Calculated properties

Crystal & Space group & System & Theory & Remark & Result & experiment \\
\hline
YAl2 & P6/mmm & +2% biaxial strain in the (0001) plane & MS-B86bl & doubtful & energy relative to the unstrained cell 6.823 meV/atom & - \\
3R-CuGaO₂ & - & (10-10)-plane biaxial strain: +1% & LDA & - & volume 10.7 Å³ per atom & unstrained CuGaO2 (R-3m): volume 11.32 Å³/atom (diffraction) \\
ZrGeO₄ & Cmmm & - & GAM & - & electron effective mass 0.37 electron masses & - \\
tetradymite (Bi2Te2S) & R-3m & +3.6% shear strain between [11-20] and [0001] & BEEF-vdW & - & lowest optical phonon at the zone centre (negative if imaginary) 31.75 cm⁻¹ & - \\
InAlAsSb & Pmm2 & - & GGA-PBEsol & - & volume 28.3 Å³ per atom & - \\
rutile NbO2 & P42/mnm & on the lattice of MoO2 & HSE & - & lowest optical phonon at the zone centre (negative if imaginary) 124.5 cm⁻¹ & - \\
Cr-Rh-Cu-Ga compound CrRh₄CuGa₂ & P4/mmm & at a pressure of 10 GPa & r²SCAN & - & volume 12.7 Å³ per atom & - \\
Sc₂ZrN₃ (scandium zirconium nitride) & Immm & ε = -1.5% along [010], all other strain components zero & AM05 & - & density of states within about 0.2 eV of the Fermi level 0.186 states/eV per atom & - \\
Ta-Nb-Co-Al compound TaNbCo₆Al₄ & I4/mmm & (001)-plane biaxial strain: -0.75% & mBEEF & - & computed band gap 0.00 eV & - \\
Tl₃In₅S₄ (thallium indium sulfide) & P3m1 & - & LDA & - & computed band gap 0.00 eV & - \\
Sc-Al-Pb compound Sc₃AlPb & Pm-3m & - & PET-OMAD-S (machine-learned potential) & - & bulk modulus 51 GPa & - \\
Hf-Zr-Ru-Bi compound HfZrRu₂Bi₂ & P-4m2 & keeping the HfZrRu₂Sb₂ lattice & HSE & without LO-TO splitting & highest zone-center phonon 212 cm⁻¹ & - \\
BN & P-6m2 & uniaxial [1-100] strain of -4.5% & rev-vdW-DF2 & - & energy relative to the unstrained cell 49.89 meV/atom; uniaxial stress, positive in tension -40.50 GPa & - \\
W2ZnO4 & Fd-3m & -2.25% biaxial strain in the (111) plane, other dimensions held & r²SCAN & without LO-TO splitting & highest zone-center phonon 820 cm⁻¹ & - \\
Ba₂Ir₂CuRhB₄ & C222 & - & SCAN+rVV10 & - & density of states within about 0.2 eV of the Fermi level 0.419 states/eV per atom & - \\
Nb-Ga-Pd compound Nb₂Ga₃Pd₃ & C222 & - & r²SCAN & - & volume 15.6 Å³ per atom & - \\